DFT results

* tetragonal WSi2 (space group I4/mmm), neutral W vacancy, under -0.5% of biaxial strain in the (001) plane, 27-atom cell: GGA-PBE density of electronic states g(E) within roughly 0.4 eV on either side of the Fermi level 0.168 states/eV per atom
* O3-type NaCrS2, (11-20) surface, film 7.1 angstroms in thickness: GGA-PBEsol ionization potential 3.97 eV
* CrSi2 (space group P6422): PET-OMAD-S+D3(BJ) (machine-learned potential) mean atomic volume 11.2 A^3/atom [expt.: volume = 12.02 Å³/atom (diffraction)]
* ordered MoS0.5Se1.5 (space group P3m1), neutral V_Mo defect (next to 3 S and 3 Se), supercell size: 24 atoms: PBE+D3(BJ) (remark: doubtful) total spin magnetic moment of the cell 0.376 μB, maximum local spin moment 0.081 μB